crystal & space group & case & experimental value & theory & remark & result \\
\hline
anatase TiO₂ & - & pressure: 12 GPa & TiO2 (anatase, I41/amd) at ambient pressure: smallest direct gap 3.98 eV (experiment quoted from earlier work) & HSE03 & - & theoretical Eg^dir 3.785 eV \\
Zr7Co6 & R-3m & on the lattice of Nb7Co6 & - & RPBE & - & electronic density of states near the Fermi level (within about 0.4 eV) 0.981 states/eV per atom \\
CoAu6Si & P4/mmm & - & - & GGA-PBEsol & - & electronic density of states near the Fermi level (within about 0.4 eV) 0.775 states/eV per atom; max. atomic spin moment ms 1.647 μB \\
GeSSe & - & ultrathin sheet, εyy = +2.4%, other strain components zero, y in-plane and ⊥ shortest lattice vector & - & HSE & - & theoretical Eg^dir 1.389 eV \\
orthorhombic Li₂CoSnS₄ & Fmm2, orthorhombic & - & - & SCAN & - & max. atomic spin moment ms 2.388 μB \\
monoclinic ordered Hf₀.₅Ti₀.₅O₂ & C2/m, monoclinic & (010)-plane biaxial strain: +1% & - & GGA-PBE & - & d_max from O to its first coordination shell 2.150 Å; (010) out-of-plane strain -0.815 % \\
B2 CoFe & Pm3̄m, cubic & - & saturation moment per atom 2.42 μB (magnetization) & GGA-PBEsol & - & total magnetic moment per atom 2.3 μB/atom \\
trigonal HfZrSi₄N₆ & P3m1, trigonal & - & - & GGA-PBE & - & mean atomic volume 11 Å³ per atom \\
orthorhombic GaAl₂B₃N₆ & Amm2, orthorhombic & - & - & DFT-LDA & - & mh* (harmonic average over directions) 0.895 m0 \\
Rb2Fe3Ge5O14 & P-1 & - & - & PBE+U & - & max. atomic spin moment ms 3.740 μB \\
β-Ge₃N₄ & - & initial structure: P63 & - & PBE+D3(BJ) & - & mean atomic volume 13 Å³ per atom \\
tetragonal RbWAs₂F & P4/mmm, tetragonal & - & - & optB86b-vdW & - & mean atomic volume 22 Å³ per atom \\
cubic EuH₂ & Fm3̄m, cubic & - & - & r²SCAN & doubtful & electronic density of states near the Fermi level (within about 0.2 eV) 0.738 states/eV per atom; spin polarization near EF 90.18 % \\
MnFeTa2O8 & Cm & - & - & PBE+U & - & total magnetic moment per atom 0.1 μB/atom \\
stishovite (SiO₂) & - & - & - & GGA-PBEsol & - & mh* (harmonic average over directions) 1.216 m0 \\
w-BN & P6₃mc, hexagonal & - & Knoop hardness 3400 kgf/mm² (wurtzite), longitudinal speed of sound 16000 m/s (wurtzite, orientational average, inelastic X-ray scattering), transverse speed of sound 11450 m/s (wurtzite, orientational average, inelastic X-ray scattering); BN (F-43m): Poisson's ratio 0.12 (single crystal, dense-aggregate value from single-crystal elastic constants) & PW91 & - & c33 1016 GPa; c44 332.8 GPa; νH 0.118; empirical-model Hv 58.12 GPa; vL (polycrystal) 16.02 km/s; transverse sound velocity vt of the polycrystalline aggregate 10.55 km/s \\